DFT results

Ni$_{5}$Ga$_{2}$Si (I4/mmm, #139) by HSE12s → density of states N(E) averaged over approximately E$_{F}$ ± 0.4 eV 0.336 states/eV per atom
W2S3Te, Se substituting for S (site 2 of 3) in a sheet, 8.33% Se by DFT (PBEsol) (remark: doubtful) → IP 5.9 eV
zinc-blende manganese selenide (F-43m, #216) by SevenNet-l3i5 (machine-learned potential) → average volume per atom 26 Å³/atom [experimental value: volume 24.64 Å³/atom (diffraction)]
Ca$_{2}$In$_{2}$Bi$_{3}$, (001)-oriented slab, approximately 10 Å in thickness, {0001}-oriented in the parent hexagonal frame, thallium in place of the outermost indium by DFT (r2SCAN) → theoretical band gap 0.0 eV